formula	space group	method	incompressibility [GPa]	measured
cubic BaSnO3	Pm-3m	PET-OMat-S (machine-learned potential)	133	bulk modulus 178 GPa (cubic perovskite, powder, high-pressure x-ray diffraction)
SnSi4Ge4C	Cm	PBEsol	84	-
AgGaSn2 intermetallic	P4/mmm	PBEsol	62	-
NaLa2TlSe3S	Pm	PBEsol	39	-
cobalt zinc silicide Co2ZnSi	P4/mmm	PBEsol	206	-
Pd4Pt2AlIn intermetallic	I4/mmm	SevenNet-0 (machine-learned potential)	177	-
Zn6Se4TeS	C222	PET-MAD-S 1.6 (machine-learned potential)	60	-
Ba4Si2SeS7	P1	MACE-MPA-0 (machine-learned potential)	29	-
tantalum molybdenum nitride Ta2MoN3	P-62m	PET-OMAD-S (machine-learned potential)	314	-
Al2GeTe	I-42d	MACE-MPA-0 (machine-learned potential)	51	-
scandium cadmium indium oxide Sc3Cd2InO8	Cm	PBEsol	147	-
Ca2H3Cl	P-3m1	PBEsol	49	-